DFT results

- Fe$_{4}$CoBi$_{4}$ in I4/m, tetragonal: DFT (PBEsol) volume per atom 19.3 Å³ per atom
- Mn$_{5}$Al in Cmmm, orthorhombic: DFT (PBEsol) bulk modulus B 213 GPa
- HfVSnS6 in P3m1, spins ferromagnetic: rev-vdW-DF2 volume per atom 20.8 Å³ per atom
- CaZn in Pm-3m, cubic: DFT (PBEsol) bulk modulus B 37 GPa
- Cs$_{3}$PSeS$_{2}$ in Cm, monoclinic, ordered, space group Cm, 33% unlike pairs: vdW-DF3-opt1 conduction-band effective mass 0.68 m_0
- MnNi$_{2}$Mg$_{3}$ in P4/mmm, tetragonal: DFT (r2SCAN) (remark: not the ground state) net magnetization 0.00 μB/atom
- Na3RuF7 in Cm: hybrid DFT (HSE06) net magnetization 0.18 μB/atom
- CoNiSi$_{2}$ in Pmn2$_{1}$, orthorhombic: BEEF-vdW density of states N(E) averaged over approximately E$_{F}$ ± 0.4 eV 0.419 states/eV per atom
- Cr$_{2}$Co$_{3}$Cu in P4/mmm, tetragonal: SevenNet-0 (machine-learned potential) bulk modulus B 162 GPa
- beryllium dibromide in Ibam, orthorhombic: rev-vdW-DF2 volume per atom 26.3 Å³ per atom; vs measured: volume 26.77 Å³/atom (diffraction)
- PtTaF$_{6}$ in C2/m, monoclinic: vdW-DF3-opt2 density of states N(E) averaged over approximately E$_{F}$ ± 0.2 eV 0.487 states/eV per atom
- SiGeO$_{4}$ in P2$_{1}$/c, monoclinic, in the TiGeO$_{4}$ lattice: SCAN conduction-band effective mass 0.25 m_0
- A15 V$_{3}$Al, +1.5% biaxial strain parallel to (001), zero out-of-plane strain: BEEF-vdW density of states N(E) averaged over approximately E$_{F}$ ± 0.2 eV 1.959 states/eV per atom, strain energy 5.317 meV per atom, mean biaxial stress (tension positive) 4.310 GPa
- Fe$_{6}$InGe in P4/mmm, tetragonal, in the Fe$_{6}$AlGe lattice: DFT (r2SCAN) nearest-neighbor distance averaged over all atoms 2.537 Å, ⟨d⟩ from the In site to its 12 NNs 2.620 Å
- ZnGa$_{2}$SnO$_{6}$ in R3, rhombohedral: DFT (r2SCAN) calculated minimum direct energy gap 2.573 eV
- IrSbTe in Pmn21, on the lattice of IrAsTe: MACE-MPA-0 (machine-learned potential) bulk modulus B 211 GPa